parkerite-type Rh3Bi2S2: calculated and measured properties

Debye temperature. Calculations give 213 K with DFT (r2SCAN). In the lab it is 209 K (low-temperature threefold monoclinic superstructure, single crystal, calorimetric, low-temperature specific heat).